First-principles data

| Compound | Symmetry | expt. | Theory | Result |
|---|---|---|---|---|
| RbSb4F13 | No. 87 | volume = 16.92 Å³/atom (diffraction) | HSE06+D3 | V/N 16.5 Å³/atom |
| Na2Li2AgCl5 | Immm | - | r2SCAN meta-GGA | electronic contribution to the dielectric constant from r2SCAN 2.97 |